First-principles data

Calculations on Li13Mg8Cu15Sb4 (space group P-3m1) (no spin) with DFT (r2SCAN) yield an atomic volume of 16.1 A^3/atom. Calculations on LiTi2Ru3 (space group P-3m1) with DFT (r2SCAN) yield an atomic volume of 13.7 A^3/atom. Calculations on Si2O3 (space group R-3c) with DFT (r2SCAN) yield an atomic volume of 15.3 A^3/atom. With optB86b-vdW, we obtain for HgC2N3 (space group P-1) an atomic volume of 15.7 A^3/atom. Calculations on CeNF (space group P4/nmm) with r2SCAN+rVV10 yield an atomic volume of 14.5 A^3/atom. When ZrNCl (R-3m) is measured, the volume is 17.29 Å³/atom (diffraction). With HSE06+D3, we obtain for zirconium chloronitride (space group R-3m) an atomic volume of 16.6 A^3/atom. Calculations on Li2AlF5 (space group Immm) with DFT-PBEsol yield an atomic volume of 11.1 A^3/atom. Calculations on AcHS (space group P4/nmm) with DFT (r2SCAN) yield an atomic volume of 20.3 A^3/atom. Calculations on Sr2Mg2Hg (space group Immm) with DFT (r2SCAN) yield an atomic volume of 32.5 A^3/atom. With hybrid DFT (HSE06), we obtain for AlSnSbO6 (space group P312) an atomic volume of 10.6 A^3/atom. Calculations on La2Cu (space group C2/m) with DFT (r2SCAN) yield an atomic volume of 29.9 A^3/atom. In experiments on SbSI (Pnma), the volume is 29.73 Å³/atom (diffraction). Calculations on SbSI (space group P3m1) with r2SCAN+rVV10 yield an atomic volume of 30.9 A^3/atom. With DFT (r2SCAN), we obtain for divanadium hydride (space group Pn-3m) an atomic volume of 10.2 A^3/atom. With DFT (r2SCAN), we obtain for RbReO4 (space group I-42m) an atomic volume of 21.6 A^3/atom. Calculations on LiGeSbTe (space group Pmn21) with hybrid DFT (HSE06) yield an atomic volume of 29.4 A^3/atom. Experimentally, PbZrS3 (Pnma) has a volume of 23.63 Å³/atom (diffraction). Calculations on PbZrS3 (space group Pnma) with DFT (r2SCAN) yield an atomic volume of 23.5 A^3/atom. Calculations on YAlC (space group Cmcm) with DFT (r2SCAN) yield an atomic volume of 16.4 A^3/atom. With DFT (r2SCAN), we obtain for TiMnAs (space group Pnma) an atomic volume of 14.6 A^3/atom. Experiment gives NaTaO3 (Pnma) a volume of 11.74 Å³/atom (diffraction). Calculations on sodium tantalum oxide (space group Imma) with r2SCAN+rVV10 yield an atomic volume of 11.7 A^3/atom. Calculations on ordered Li2Ge0.5Si0.5 (space group R3m) with DFT (r2SCAN) yield an atomic volume of 17.0 A^3/atom. With DFT (r2SCAN), we obtain for TaMo2C (space group I4/mmm) an atomic volume of 13.8 A^3/atom. Calculations on Li2MgCl4 (space group Pc) with DFT (r2SCAN) yield an atomic volume of 24.1 A^3/atom. Calculations on MnZn2As2 (space group P-3m1) with DFT (r2SCAN) yield an atomic volume of 18.6 A^3/atom. With r2SCAN+rVV10, we obtain for CsYSe4 (space group P4/nbm) an atomic volume of 29.2 A^3/atom.